Simulation summary

orthorhombic GaZn2PS2 (#44); HSE06; theoretical band gap Eg: 3.1 eV
monoclinic BaB2O4 (#5); HSE06; theoretical band gap Eg: 6.5 eV; vs experiment: BaB2O4 (R3c): band gap 6.2 eV (direct)
Ca3C3Cl2 (Cmcm); HSE06; theoretical band gap Eg: 2.0 eV
monoclinic Cu4SI2 (#5); HSE06; theoretical band gap Eg: 2.0 eV
monoclinic AuLiNa2Te2 (#15); r2SCAN+rVV10; theoretical band gap Eg: 2.3 eV
monoclinic Al12Sr8O21Te2 (#6); r2SCAN; theoretical band gap Eg: 2.8 eV
monoclinic Ti2SeS2 (#12); r2SCAN; theoretical band gap Eg: 0.0 eV
hexagonal SnKAs (#186); r2SCAN; theoretical band gap Eg: 0.7 eV; vs experiment: optical gap 0.65 eV (from a Tauc plot for an indirect gap, at an unstated temperature, by diffuse reflectance)